Calculated properties

V12Co8In3C6 (space group Fm-3m) by DFT (PBE) -> calculated band gap on the k-point mesh, which may exceed the true gap (0 if below 0.1 eV) 0.00 eV
baddeleyite-type titanium dioxide, -1.5% biaxial strain parallel to (010), zero out-of-plane strain by HSE03 -> calculated E_g^dir 3.441 eV; vs measured: unstrained TiO2 (anatase, I41/amd): smallest direct gap 3.5 eV
α-molybdenum digermanide, +3% [001] uniaxial strain, lateral dimensions fixed by r²SCAN+rVV10 -> near-Fermi-level density of states (DOS, window half-width ≈ 0.4 eV) 0.138 states/eV per atom
CoCu (space group P-6m2) by DFT (PBE) -> near-Fermi-level density of states (DOS, window half-width ≈ 0.2 eV) 0.976 states/eV per atom, avg. Fermi velocity v_F 3.292 10⁵ m/s, spin polarization P close to the Fermi level -66.21 %, highest spin magnetic moment among all atomic sites 1.692 Bohr magnetons
Hf3ZrS6Se2 (space group Pm) by DFT (PBE) -> calculated VBM–CBM gap 0.56 eV
SrFeSnBi (space group I4/mmm) by DFT (PBE) -> net magnetization 0.00 μB/atom
cubic rubidium lead bromide (space group Pm-3m) by r2SCAN meta-GGA -> elastic stiffness c44 4.02 GPa, Voigt-Reuss-Hill Poisson ratio ν_VRH 0.322
ZnFeSe2 (space group P-4m2), +2% [001] uniaxial strain by rev-vdW-DF2 -> average Poisson strain -0.365 %
Ba2RuNbO6 (space group P4/mmm) by r2SCAN meta-GGA (remark: doubtful) -> spin polarization P close to the Fermi level -72.83 %
ordered PbS0.25Se0.75 (space group P4/mmm), -1.5% [001] uniaxial strain by PET-OMat-S (machine-learned potential) -> strain energy E_s 2.431 meV per atom, σ (uniaxial, tension positive) -1.821 GPa
orthorhombic MgGeN2 (space group Pna21), +1% biaxial strain in the (100) plane by PBE+D3 -> average volume per atom 12.3 Å³/atom
molybdenum diselenide (MoSe2), ultrathin sheet, ε_xx = +1%, other strain components zero, x ∥ shortest lattice vector by DFT (PBE) -> strain energy E_s 0.911 meV per atom, uniaxial stress (tension positive) 1.048 N/m
CuPt-ordered InP0.5As0.5 (space group R3m) by B3LYP -> calculated VBM–CBM gap 1.05 eV
spinel cadmium aluminate (space group Fd-3m), +0.8% [001] uniaxial strain by DFT-LDA -> strain energy E_s 0.228 meV per atom, σ (uniaxial, tension positive) 0.896 GPa
CuSn2ZnO4 (space group Imm2), at 3 GPa by DFT-LDA -> near-Fermi-level density of states (DOS, window half-width ≈ 0.2 eV) 0.380 states/eV per atom, highest spin magnetic moment among all atomic sites 0.000 Bohr magnetons
ordered Si0.25Ge0.75 (space group P-4m2), +3.6% biaxial strain parallel to (001), zero out-of-plane strain by Tersoff (force field) -> strain energy E_s 31.29 meV per atom, mean in-plane stress σ_∥ (positive = tensile) 5.872 GPa
TiSiC2 (space group P6_3mc), lattice fixed to that of HfSiC2 by PET-OMAD-S (machine-learned potential) -> elastic stiffness c44 60.99 GPa
Mo2V2S7Se (space group Pm), -2% [001] uniaxial strain by PBE+D3(BJ) -> near-Fermi-level density of states (DOS, window half-width ≈ 0.4 eV) 0.315 states/eV per atom, spin polarization P close to the Fermi level -22.20 %, highest spin magnetic moment among all atomic sites 0.657 Bohr magnetons, strain energy E_s 1.748 meV per atom, σ (uniaxial, tension positive) -1.423 GPa
ZrSSe, sheet, on the lattice of PtSSe by HSE06 hybrid DFT (remark: doubtful) -> valence band maximum below the vacuum level 6.14 eV
HfZrC2 (space group P4/mmm) by DFT (PBE) -> E_f -0.97 eV/atom
CdSiCS (space group P3m1), -0.5% uniaxial strain along [0001] by PW91 -> electron effective mass m* 0.31 m₀
PbWSe4 (space group I4_1/a) by DFT (PBEsol) -> E_f -0.17 eV/atom
InGa4AlP6 (space group P3m1) by PET-MAD-S 1.6 (machine-learned potential) -> incompressibility 77 GPa
Sn2SeO3 (space group R-3m) by r2SCAN meta-GGA -> density ρ 5.896 g/cm^3, mean distance to the closest neighbouring atom 2.203 Å, length of lattice vector a 6.855 Å, c 15.13 Å, average nearest-neighbor distance at the 3-coordinate O site 2.122 Å
ordered Mg0.5Zn0.5O (space group R-3m), +3% [0001] uniaxial strain by PBE0@PBE -> calculated E_g^dir 4.988 eV; vs measured: Mg0.5Zn0.5O (alloy, P63mc): band gap 4.5 eV (film)
LiRh2As (space group Fm-3m), under 6 GPa pressure by optB88-vdW -> average volume per atom 12.7 Å³/atom
Mn6FePd (space group Pm-3) by PET-OMat-S (machine-learned potential) (remark: not the ground state; without LO-TO splitting) -> highest Γ-point phonon frequency 270 1/cm
ordered Zr0.75Ti0.25Se2 (space group Amm2) by DFT (PBEsol) (remark: doubtful: it relaxed to a cell whose proportions differ from the given one's by over 8%) -> lowest ω_opt(Γ) (< 0 if imaginary) -65.39 1/cm
La3GeI5 (space group P-1) by PET-OMAD-S (machine-learned potential) -> lowest ω_opt(Γ) (< 0 if imaginary) 16.78 1/cm
Pd3Al (space group Pm-3m) by DFT (PBEsol) -> density ρ 10.08 g/cm^3, mean distance to the closest neighbouring atom 2.722 Å, length of lattice vector a 3.849 Å, average nearest-neighbor distance at the 12-coordinate Pd site 2.722 Å
TiCrN2 (space group P-6m2) by DFT-LDA -> near-Fermi-level density of states (DOS, window half-width ≈ 0.2 eV) 0.505 states/eV per atom, avg. Fermi velocity v_F 2.465 10⁵ m/s
Ta4CN3 (space group R-3m), at 5 GPa by DFT (PBEsol) -> length of lattice vector a 3.096 Å, c 30.36 Å, density ρ 15.37 g/cm^3, mean distance to the closest neighbouring atom 2.170 Å, minimum first-shell distance around N 2.162 Å, largest N–ligand distance in the first coordination shell 2.243 Å